Computed values

According to GGA-PBE, Y2CdZrO6 in P21/c (+3% uniaxial strain along [100]) has a volume of 14 Å³ per atom. At the HSE06@PBE level, ordered Mg0.25Cd0.25Zn0.5O in P3m1 (-1% uniaxial strain along [11-20]) shows a calculated smallest direct gap of 1.915 eV. According to WC, ordered NiGe0.5Si0.5 in Pmc21 has a density of states within about 0.2 eV of the Fermi level of 0.283 states/eV per atom. According to GGA-PBEsol, Ta2O5 (tantala) in Pmmn (+1.5% biaxial strain in the (100) plane) has a lattice constant a of 3.800 Å, a lattice constant b of 13.21 Å, a lattice constant c of 3.926 Å, a density of 7.447 g/cm³, a mean distance to the nearest neighbour of 1.907 Å and a shortest distance from Ta to its first shell of neighbours of 1.868 Å. In experiments on unstrained Ta2O5 (phase not stated), the density is 8.02 g/cm³. At the HSE06 level, AuCl (gold monochloride) in P42/ncm shows a calculated smallest direct gap of 2.720 eV. At the SevenNet-l3i5 (machine-learned potential) level, LiAu3 in I4/mmm shows a formation energy of -0.4 eV per atom. According to GGA-PBEsol, ordered Cd0.2Mg0.8O in I-4m2 (-0.8% biaxial strain in the (001) plane) (remark: doubtful) has a hole mass (harmonic mean over directions) of 1.426 m_e. According to r²SCAN, MgGe2TeO6 in Fm-3m has a volume of 12 Å³ per atom. At the GGA-PBEsol level, LuYAl2O6 in Pmma (Pmma order with 33% unlike pairs) shows a calculated band gap of 4.5 eV. At the HSE06@PBE level, LiZnPO4 (lithium zinc phosphate) in I-4 (+2% uniaxial strain along [001], other dimensions held) shows a calculated smallest direct gap of 6.957 eV. At the PET-OMat-S (machine-learned potential) level, ordered In0.5Al0.5N in P3m1 (-1% uniaxial strain along [0001]) shows a lowest optical phonon at the zone centre (negative if imaginary) of 149.8 cm⁻¹. According to r²SCAN, L12 MnPt3 in Pm-3m has a volume of 15 Å³ per atom. As measured, it has a volume of 14.80 Å³/atom (diffraction). According to mBJ, Zn3SeTe2 in I-4m2 (+2.4% uniaxial strain along [001], other dimensions held) has a hole mass (harmonic mean over directions) of 0.331 m_e. At the r²SCAN level, VTaO4 in R-3m shows a largest spin moment on one atom of 1.925 μB. According to SevenNet-l3i5 (machine-learned potential), ordered HfSn0.5Si0.5O4 in I-4m2 (+1% biaxial strain in the (100) plane) has an energy relative to the unstrained cell of 3.177 meV/atom and a mean in-plane stress, positive in tension of 4.054 GPa. At the GGA-PBEsol level, Cd2AsCl in R3m (+0.8% biaxial strain in the (0001) plane) (remark: without LO-TO splitting) shows a highest zone-center phonon frequency of 208 cm⁻¹. At the GGA-PBE level, CrTi6C4Al in P-6m2 (+0.5% biaxial strain in the (0001) plane) shows a net magnetic moment of 0.2 μB per atom. According to GGA-PBEsol, Li12Mn4SO11 in Amm2 (+2% biaxial strain in the (010) plane) (remark: not the ground state) has a largest spin moment on one atom of 2.908 μB, an energy relative to the unstrained cell of 3.920 meV/atom and a mean in-plane stress, positive in tension of 2.951 GPa. According to GGA-PBE, CoCu2Al in Cmmm has a density of 7.175 g/cm³, a mean distance to the nearest neighbour of 2.538 Å, a lattice constant a of 5.077 Å, a lattice constant b of 7.403 Å, a lattice constant c of 2.623 Å and a mean distance from the Co site to its 12 nearest neighbours of 2.593 Å. At the PBE+D3 level, ordered Sn0.25Ge0.25Si0.5O2 in P3 (+2.4% biaxial strain in the (0001) plane) shows a hole mass (harmonic mean over directions) of 2.380 m_e, an energy relative to the unstrained cell of 3.881 meV/atom and a mean in-plane stress, positive in tension of 1.401 GPa. According to GGA-PBE, ordered Cd0.5Zn0.5S in P-4m2 (P222 order) has an energy relative to the P-4m2 order of 0.002 meV/atom. According to PET-OMat-S (machine-learned potential), CSi7 in Amm2 (remark: without LO-TO splitting) has a highest zone-center phonon frequency of 629 cm⁻¹. At the HSE06@PBE level, SnSiO4 in Pmn21 (+1.5% biaxial strain in the (100) plane) shows a calculated band gap of 3.6 eV. According to PBE+D3(BJ), GeSi2O6 in C2 has a volume of 13 Å³ per atom. At the GGA-PBE level, ordered ZnS0.25Se0.5Te0.25 in C2 shows a volume of 24 Å³ per atom. According to SevenNet-l3i5 (machine-learned potential), Mn6AuGaC2 in P4/mmm has an elastic constant C44 of 4.61 GPa. According to GFN1-xTB (tight binding), Ti3CN2 in Immm (-2.4% biaxial strain in the (001) plane) has an energy relative to the unstrained cell of 14.98 meV/atom and a mean in-plane stress, positive in tension of -11.04 GPa. At the PET-MAD-S 1.6 (machine-learned potential) level, CdBi2 in I4122 shows a volume of 35 Å³ per atom. According to GGA-PBE, As3Ga2AlN6 in Cm has a mean electron effective mass of 0.42 electron masses. At the r²SCAN level, ordered Sn0.25Ge0.75O in Pm (remark: doubtful: it includes the strain energy of another functional's geometry) shows a formation energy of -1.2 eV per atom. According to GW (G₀W₀@PBE), InAlO3 in Cm has a calculated band gap of 3.6 eV. At the GGA-PBEsol level, Hf2ZrSnSe8 in I-42m shows a volume of 23 Å³ per atom.